First-principles data

C2H6Br2SSe (P21/c), at 0.5 GPa
functional: r²SCAN+D3(BJ)
atomic volume: 14.4 Å³/atom
lab value: C2H6Br2SSe (P21/c) at ambient pressure: volume = 14.88 Å³/atom (100 K, diffraction)

LaY2Co4In2 (C2/m)
functional: DFT-PBEsol
atomic volume: 19.2 Å³/atom

C4H4FN3O (P21/c)
functional: r²SCAN+D3(BJ)
atomic volume: 9.2 Å³/atom
lab value: volume = 9.46 Å³/atom (150 K, diffraction)

Mn6Te5S (R3)
functional: PET-OMat-S (machine-learned potential)
remark: doubtful: it relaxed to a cell whose proportions differ from the given one's by over 8%
atomic volume: 22.1 Å³/atom

PrAg7O12 (Im-3)
functional: SevenNet-l3i5 (machine-learned potential)
atomic volume: 12.8 Å³/atom

Ga4SbAs3 (Cm), -1.5% uniaxial strain along [001]
functional: MACE-MPA-0 (machine-learned potential)
atomic volume: 25.1 Å³/atom

BaLaN (P4/nmm)
functional: DFT-r2SCAN
atomic volume: 32.2 Å³/atom

TiMo3W2PtIr (Pm)
functional: PET-OMat-S (machine-learned potential)
atomic volume: 15.7 Å³/atom

HfNb3In2 (P1), -2% (001) biaxial strain
functional: DFT-PBEsol
atomic volume: 18.7 Å³/atom

ordered PbS0.5Te0.5 (R-3m), R-3m chemical order, 25% hetero-pairs
functional: DFT-HSE06
atomic volume: 30.3 Å³/atom

WSnO4 (Pnna)
functional: DFT-HSE06
atomic volume: 13.9 Å³/atom
lab value: volume = 13.65 Å³/atom (diffraction)

ZrNb2MoC4 (R-3m)
functional: DFT-PBEsol
atomic volume: 11.2 Å³/atom

Bi2GeO5 (Cmc21), -3% (001) biaxial strain
functional: DFT-PBEsol
atomic volume: 13.9 Å³/atom
lab value: unstrained Bi2GeO5 (Cmc21): volume = 14.46 Å³/atom (diffraction)

In6Rh2Pt (P-3m1)
functional: DFT-r2SCAN
atomic volume: 21.3 Å³/atom

CaTiN2O8 (P-3)
functional: DFT-r2SCAN
atomic volume: 10.2 Å³/atom

Ga8P7As (Fmm2)
functional: DFT-r2SCAN
atomic volume: 20.5 Å³/atom

V10Cr (C2/m)
functional: DFT-HSE06
remark: doubtful: it relaxed to a cell whose proportions differ from the given one's by over 8%
atomic volume: 12.9 Å³/atom

Ti3InN (Pm-3m), -2.4% (111) biaxial strain
functional: mBEEF
atomic volume: 14.3 Å³/atom

cubic LaCuO3, 4 GPa
functional: DFT-r2SCAN
atomic volume: 11.1 Å³/atom
lab value: LaCuO3 (P4/mmm) at ambient pressure: volume = 11.59 Å³/atom (diffraction)

CdSbO2F (P21/m)
functional: r²SCAN+D3(BJ)
atomic volume: 15.3 Å³/atom

ScPtAg2 (P4/mmm)
functional: DFT-PBEsol
atomic volume: 16.9 Å³/atom

Cs2Pb2STe2 (C2/m)
functional: DFT-r2SCAN
atomic volume: 44.6 Å³/atom

Co3Ga (Immm)
functional: DFT-PBEsol
atomic volume: 11.2 Å³/atom

Pb4S3Te (C2/m), -0.75% uniaxial strain along [100]
functional: DFT-PBEsol
atomic volume: 27.4 Å³/atom

BaRuF6 (R-3m)
functional: DFT-r2SCAN
atomic volume: 14.5 Å³/atom

Sc2Al2GaN5 (R-3m)
functional: r²SCAN+rVV10
atomic volume: 9.7 Å³/atom

germanium(IV) fluoride (Fdd2)
functional: r²SCAN+D3(BJ)
remark: doubtful: it relaxed to a cell whose proportions differ from the given one's by over 8%
atomic volume: 15.5 Å³/atom
lab value: GeF4 (I-43m): volume = 16.50 Å³/atom (diffraction)

Ca2Ir2Al (Immm)
functional: DFT-r2SCAN
atomic volume: 20.5 Å³/atom

Sn4Zn4SeSTe6 (P-1)
functional: PET-MAD-S 1.6 (machine-learned potential)
atomic volume: 26.9 Å³/atom

Ag2InAsSe4 (I-4)
functional: DFT-HSE06
atomic volume: 28.2 Å³/atom

PtAu2Cu4 (Cmmm)
functional: EAM (force field)
remark: doubtful: it relaxed to a cell whose proportions differ from the given one's by over 8%
atomic volume: 13.7 Å³/atom

Ta8Co (I4/mmm), -1% biaxial strain in the (001) plane
functional: DFT-PBEsol
atomic volume: 16.6 Å³/atom